compound & symmetry & case & theory & result & observed \\
\hline
CdGeO3 & No. 167 & - & TM & computed smallest direct gap 1.359 eV & - \\
C2ZnN2Se2 & No. 12 & P = 0.5 GPa & rVV10 & computed smallest direct gap 1.774 eV & - \\
SiO2 & P212121 & +1% biaxial strain in the (001) plane, other dimensions held & HSE06 & computed smallest direct gap 7.364 eV & unstrained SiO2 (P42/mnm): optical gap 8.75 eV (single crystal, 290 K, optical absorption threshold) \\
BaPd2S4 & No. 11 & biaxial ε_∥ = -1.6%, (001) plane & evGW0@PBEsol & computed smallest direct gap 1.609 eV & - \\
Ca6SnSiNF & F-43m & - & HISS & computed smallest direct gap 0.857 eV; shear modulus (Hill average) 45.68 GPa; Young's modulus (Hill average) 106.1 GPa; elastic constant C11 110.0 GPa; elastic constant C12 23.37 GPa; elastic constant C44 47.32 GPa & - \\
Mg3Pb4S3Se4 & No. 160 & under +1.12% shear between [11-20] and [0001] & PBEsol & computed smallest direct gap 0.725 eV & - \\
ScSbSeTe2 & R3m & - & optB88-vdW & computed smallest direct gap 0.600 eV & - \\
WSe2 & No. 187 & P = 8 GPa & DD-r2SCANH & computed smallest direct gap 2.409 eV & WSe2 (P63/mmc): smallest direct gap 1.69 eV (as the energy of the A exciton, extrapolated to 0 K, by reflectance contrast spectroscopy, on a flake 20 nm thick) \\